## orthorhombic SrNi2Al5 (space group Immm)
r2SCAN results
hyperbolic bandwidth: 0.00 eV
C* (CIE L*C*h): 2
L*: 76
a*: -2
b* component in CIE L*a*b* color space: 0.0
lowest of the three principal plasma energies: 4.15 eV

## Ho3ONSe2 (space group C2/m)
BSE on r2SCAN results
O K-edge linear dichroism: 1.41 Mb
BSE depth of the lowest-energy O K-edge XAS peak below the CBM: 0.3 eV

## orthorhombic magnesium tantalate (MgTa2O6) (space group Pnma)
HSE06 results
ε(0): 54
lab value: MgTa2O6 (P42/mnm): static permittivity 28 (powder, microwave dielectric measurement)

## SrAlTaO5 (space group C2/c), (20-1) surface
r2SCAN results
surface energy γ: 1.2 J/m^2

## cubic Ti6IrGa(211) surface (space group Pm-3)
LDA results
surface energy γ: 2.3 J/m^2

## monoclinic CrTiVTe4 (space group Cm), wavelength: 633, thickness: 10
r2SCAN results
b* component in CIE L*a*b* color space: -2
C* (CIE L*C*h): 2
fraction of incident solar radiation absorbed by a flat surface: 62 %
T_vis (daylight, 10 nm thick film): 38 %
hyperbolic bandwidth: 0.00 eV
polarised reflectance contrast ΔR at 633 nm: 4 points

## tetragonal Cu2CdSiS4 (space group I-42m)
HSE06 results
net magnetization: 0.0 μB per atom

## hexagonal SrAuAs(10-13) surface (space group P63/mmc)
r2SCAN results
work function: 2.8 eV

## rhombohedral Y4N3 (space group R-3m)
r2SCAN results
e-ph-limited resistivity at 300 K, minimised over current direction: 21.44 micro-ohm cm

## orthorhombic ZrMoGe (space group Pnma)
r2SCAN results
V/N: 17 Å³ per atom

## monoclinic ordered TiGe0.75Si0.25(100) surface (space group P21/m)
r2SCAN results
work function: 4.0 eV

## monoclinic SrSnGeO5 (space group C2/c), temperature: 300
HSE06 results
phonon thermal conductivity in the direction of highest conductivity at 300 K from HSE06 Boltzmann transport calculations: 5.53 W m⁻¹ K⁻¹
isotopically pure mean κL at 300 K (HSE06, BTE): 4.19 W m⁻¹ K⁻¹
relative contribution of four-phonon processes to the scattering of heat-carrying modes at 300 K, from the Boltzmann transport equation with HSE06: 12.8 %
phonon mean free path at 50% cumulative lattice thermal conductivity at 300 K (BTE, HSE06): 17.6 nm
lattice thermal conductivity along the a axis at 300 K from the Boltzmann transport equation with HSE06: 4.30 W m⁻¹ K⁻¹
κL along b at 300 K (BTE, HSE06): 3.73 W m⁻¹ K⁻¹

## tetragonal ordered Mg0.2Zn0.8Ag(103) surface (space group P4/mmm)
r2SCAN results
surface energy γ: 1.1 J/m^2

## Ni7GaAs2 (space group I4/mmm)
r2SCAN, for the best-conducting or the mean polarisation results
remark: above a zero of ε1 at 0.69 eV that is too damped to count
energy of the lowest-lying plasmon mode for the most conducting or the mean polarization: 18.90 eV

## monoclinic Co7Al3 (space group C2/m)
r2SCAN+DMFT at 600 K with a fixed double counting, paramagnetic, with an assumed rate for phonons results
ρ_DMFT(600 K): 145 micro-ohm cm

## orthorhombic Ba5Bi3F (space group Pnma)
r2SCAN+rVV10 results
mass density: 6.17 g/cm³
energy above the convex hull of competing phases: -42 meV/atom
cohesive energy Ec: 3.91 eV/atom